First-principles data

BaEr2CuO5 (space group Pnma) was studied in RPBE (remark: 4f moments left out), where its spin magnetic moment μ<sub>S</sub> on the copper atom equals 0.55 μ_B.
Within r2SCAN, orthorhombic Ba<sub>2</sub>YCu<sub>3</sub>O<sub>7</sub> is found to have a spin magnetic moment μ<sub>S</sub> on the copper atom of 0.40 μ_B.
Within optB86b-vdW, Y-124 (Ba<sub>2</sub>YCu<sub>4</sub>O<sub>8</sub>) is found to have a spin magnetic moment μ<sub>S</sub> on the copper atom of 0.00 μ_B.
Within MS2, haydeeite (Cu<sub>3</sub>Mg(OH)<sub>6</sub>Cl<sub>2</sub>) is found to have a spin magnetic moment μ<sub>S</sub> on the copper atom of 0.72 μ_B.
Within r2SCAN, blue vitriol (CuSO<sub>4</sub>·5H<sub>2</sub>O) is found to have a spin magnetic moment μ<sub>S</sub> on the copper atom of 0.76 μ_B.
green phase BaTm<sub>2</sub>CuO<sub>5</sub> was studied in r2SCAN+D3 (remark: 4f moments left out), where its spin magnetic moment μ<sub>S</sub> on the copper atom equals 0.63 μ_B.
Within r2SCAN0, tetragonal Sr<sub>2</sub>CuO<sub>2</sub>Cl<sub>2</sub> (space group I4/mmm, No. 139) is found to have a spin magnetic moment μ<sub>S</sub> on the copper atom of 0.73 μ_B. When it is measured, the ordered moment is 0.34 μB (for Cu, neutron diffraction).
orthorhombic Rb<sub>2</sub>CuCl<sub>4</sub> (space group Cmce, No. 64) was studied in r2SCAN, where its spin magnetic moment μ<sub>S</sub> on the copper atom equals 0.58 μ_B.
Ba2CuTeO6 (space group C2/m) was studied in r2SCAN+D4, where its spin magnetic moment μ<sub>S</sub> on the copper atom equals 0.65 μ_B.
orthorhombic BaY<sub>2</sub>CuO<sub>5</sub> (space group Pnma, No. 62) was studied in PBEsol, where its spin magnetic moment μ<sub>S</sub> on the copper atom equals 0.54 μ_B. Experimentally, it has an ordered moment of 0.55 μB (orthorhombic Pnma, for Cu, neutron diffraction).